PBEsol gives Cd3Zn3S2Se4 in P3m1 (uniaxial strain ε = +0.8% along [1-100]) a lowest ω_opt(Γ) (< 0 if imaginary) of 24.57 1/cm.
optB88-vdW predicts that W5MoAl2 in P-4m2 has a D(E) averaged from about 0.2 eV below to about 0.2 eV above EF of 0.444 states/eV per atom.
PBEsol gives CsLiCdO2 in P3m1 a hole effective mass mh* harmonically averaged over directions of 1.006 m0, a Hill-averaged shear modulus GH of 25.42 GPa, a VRH Young's modulus of 66.67 GPa, an elastic stiffness c11 of 83.97 GPa and an elastic stiffness c12 of 32.51 GPa.
LDA predicts that Ba2PdO4 in Cmmm (remark: doubtful: it includes the strain energy of another functional's geometry) has an E_form of -1.9 eV per atom.
TM predicts that MgLa3N in Pm-3m has an E_form of -0.7 eV per atom.
rev-vdW-DF2 predicts that Au4CuSi in Cmmm (cell parameters taken from Au4CuGa) has a D(E) averaged from about 0.2 eV below to about 0.2 eV above EF of 0.320 states/eV per atom.
HSE06 predicts that Ag2CdSnS4 in Pm has a calculated band gap Eg of 0.6 eV.
r2SCAN predicts that Hg5S4Se in R3m has a lowest ω_opt(Γ) (< 0 if imaginary) of 16.14 1/cm.
r2SCAN predicts that Mn8FeCoGa2 in P-1 (remark: doubtful: it includes the strain energy of another functional's geometry) has an E_form of 0.3 eV per atom.
PBEsol predicts that AgZn2AlSO3 in Cm has a V/N of 14 Å³/atom.
LDA gives Y8Ru2CoNi in P422 a V/N of 22 Å³/atom.
N12 gives Zn2Al in C2/m a V/N of 15 Å³/atom.
HSE06 predicts that MgNbNi2 in P4/mmm has a calculated band gap Eg of 0.0 eV.
HSEsol gives ScTiP in P4/nmm a calculated band gap Eg of 0.0 eV.
LDA (VWN) predicts that InAl2As3 in Imm2 (-3.6% biaxial strain in the (001) plane) has a calculated band gap Eg of 1.0 eV.
WC gives NiSn in P63/mmc (uniaxial strain ε = -0.75% along [0001]) a V/N of 17 Å³/atom. Measurements on unstrained NiSn (P63/mmc) find a volume of 18.18 Å³/atom (diffraction).
r2SCAN gives SrCaCdS3 in C2/c a bulk modulus B of 62 GPa.
PBEsol gives AgCuZnSiS4 in I-4 (remark: without LO-TO splitting) a top zone-centre optical mode of 490 1/cm.
PET-MAD-S 1.6+D3(BJ) (machine-learned potential) predicts that HfSn2O6 in P-31m (remark: without LO-TO splitting) has a top zone-centre optical mode of 739 1/cm.
DD-r2SCANH predicts that Sr4SeS2Te in Pmmm has a calculated minimum direct band gap of 3.617 eV.
HSE06 predicts that LaScGa2 in P4/mmm (uniaxial strain ε = +1% along [001]) has a D(E) averaged from about 0.2 eV below to about 0.2 eV above EF of 0.443 states/eV per atom and a mean Fermi speed of 5.060 10⁵ m/s.
SG4 predicts that wurtzite BeO (remark: without LO-TO splitting) has a top zone-centre optical mode of 870 1/cm. When it is measured, the highest zone-centre phonon is 1097 cm⁻¹ (bromellite, Raman).
PBEsol gives YScGe2 in Amm2 a ν_VRH of 0.235, an isotropic aggregate VP of 5.474 km/s, a transverse sound velocity vt of the polycrystalline aggregate of 3.222 km/s and a Debye temperature from elastic constants of 389.2 K.
r2SCAN predicts that Hf4InC2Se in P-6m2 has a ρ of 11.55 g/cm^3, an average nearest-neighbor distance of 2.451 Å, a lattice constant a of 3.373 Å, a cell parameter along the c axis of 13.59 Å and a ⟨dNN⟩ (In site, 6-fold coordination) of 3.136 Å.
rVV10 predicts that Mo3Te2SSe3 in Cm has an E_form of -0.5 eV per atom.
PBEsol gives ZrPt4Sn in F-43m a bulk modulus B of 211 GPa.
r2SCAN gives LiScSSe in P3m1 a bulk modulus B of 52 GPa.
PBEsol predicts that V3Ru in Pm-3n (on the lattice of V3Co) has a calculated band gap Eg of 0.0 eV.
HSE06 predicts that AlB3N3Sb in R3m has a V/N of 10 Å³/atom.
rMS-RPBEl gives NbW5V2 in I4/mmm a D(E) averaged from about 0.2 eV below to about 0.2 eV above EF of 0.522 states/eV per atom.
HSE06 predicts that Ba2OsH6 in Fm-3m has a V/N of 14 Å³/atom.
LDA predicts that TiFeNiAl in F-43m ((001) in-plane biaxial strain of +4.5%, no out-of-plane cell relaxation) has a magnetic moment per atom of 0.0 μ_B/atom.